Calculated properties

At the HSE level, CaLiClF2 (P4/nmm) shows a calculated minimum direct band gap of 7.47 eV.
At the HSE level, RuNa2SbO6 (R-3) shows a total magnetic moment per atom of 0.0 μB per atom.
According to r2SCAN+U, FeF4 (Cmcm) has a max. atomic moment of 3.21 μB, a μ_0M_s of 0.00 T and an energy gain of the FM state over the most stable alternative spin configuration of -61 meV per magnetic atom.
According to r2SCAN+rVV10, CuCl2 (I-42d) has a max. atomic moment of 0.53 μB, a μ_0M_s of 0.00 T and an energy gain of the FM state over the most stable alternative spin configuration of -13 meV per magnetic atom. Experiment gives CuCl2 (monoclinic layered, C2/m) an ordered moment of 0.5 μB (for Cu, 2 K, neutron powder diffraction).
At the r²SCAN level, Hf2WC3 (P-3m1) shows a V/N of 12 Å3/atom.
At the r2SCAN+rVV10 level, TcKF5 (C2/c) shows a crystallographic density Dx of 3.73 g/cc, an energy above the lowest-energy combination of other phases of 10 meV atom⁻¹ and a cohesion energy of 4.42 eV/atom.
According to r2SCAN+U+rVV10, MnVF8 (P21) (remark: the magnetic order is undecided) has a total magnetic moment per atom of 0.0 μB per atom.
At the r²SCAN level, HfBiGdO2 (I4mm) shows a max. atomic moment of 6.87 μB, a μ_0M_s of 0.00 T, a magnitude of the spin polarization at the Fermi level of 0.0 % and an energy gain of the FM state over the most stable alternative spin configuration of -2 meV per magnetic atom.